{"formula": "Lu2AsBi", "sg": "R-3m", "xc": "PBEsol+D3", "electronic density of states near the Fermi level (within about 0.2 eV) [states/eV per atom]": 0.180, "avg. Fermi velocity vF [10⁵ m/s]": 6.958}
{"formula": "B2 CuPd", "sg": "Pm-3m, #221", "experiment": "formation enthalpy -25.3 kJ/mol", "xc": "vdW-DF-cx", "ΔEf [eV per atom]": -0.10}
{"formula": "AuAsS", "sg": "Pnma, #62", "xc": "r2SCAN meta-GGA", "mean atomic volume [Å3/atom]": 22.7}
{"formula": "Rh2PdNi3Ca6", "sg": "Immm, #71", "xc": "r2SCAN+rVV10", "ΔEf [eV per atom]": -0.12}
{"formula": "CdCuAgSiSe4", "sg": "I-4, #82", "xc": "vdW-DF3-opt1", "remark": "doubtful: it includes the strain energy of another functional's geometry", "ΔEf [eV per atom]": -0.32}
{"formula": "AuMoHf2", "sg": "Fm-3m, #225", "xc": "DFT (PBEsol)", "electronic density of states near the Fermi level (within about 0.2 eV) [states/eV per atom]": 0.761, "avg. Fermi velocity vF [10⁵ m/s]": 4.211, "G_Hill [GPa]": 59.18, "Hill-averaged Young's modulus [GPa]": 159.4, "C11 [GPa]": 226.1, "C12 [GPa]": 147.2}
{"formula": "chalcopyrite-type SnZnSb2", "case": "ε_biax = +3.6% in the (001) plane", "xc": "optPBE-vdW", "mean atomic volume [Å3/atom]": 34.3}
{"formula": "ZnCdMg2Te4", "sg": "P-4m2, #115", "xc": "PET-OMat-S+D3(BJ) (machine-learned potential)", "minimum optical phonon frequency ω_min at the Γ point (imaginary modes negative) [cm⁻¹]": 29.30, "mean κ_lat (T = 300 K) [W/mK]": 4.006, "phonon thermal conductivity κph in the plane normal to c at 300 K [W/mK]": 4.391, "phonon thermal conductivity along the c-axis at 300 K [W/mK]": 3.238, "isotopically pure lattice thermal conductivity κ_pure at 300 K, averaged over x, y and z [W/mK]": 4.091}
{"formula": "Ca2BaF6", "sg": "Immm, #71", "xc": "r2SCAN meta-GGA", "density ρ [g/cm3]": 3.956, "average nearest-neighbor distance [angstrom]": 2.404, "unit-cell edge length a [angstrom]": 4.042, "b lattice parameter [angstrom]": 5.767, "cell length c [angstrom]": 11.94, "mean Ca-site bond distance (CN = 8) [angstrom]": 2.409}
{"formula": "Au5Cr", "sg": "Cmmm, #65", "case": "constrained to the WAu5 lattice", "xc": "PBEsol+DMFT", "calculated energy band gap [eV]": 0.00}
{"formula": "In2Ga2As3Sb", "sg": "Amm2", "xc": "DFT (PBEsol)", "remark": "without LO-TO splitting", "highest-frequency Γ mode without LO–TO splitting [cm⁻¹]": 233}
{"formula": "Zn6CdPd2", "sg": "P-62m, #189", "xc": "r2SCAN meta-GGA", "density ρ [g/cm3]": 8.788, "average nearest-neighbor distance [angstrom]": 2.628, "unit-cell edge length a [angstrom]": 7.529, "cell length c [angstrom]": 2.762, "mean Cd-site bond distance (CN = 11) [angstrom]": 2.784}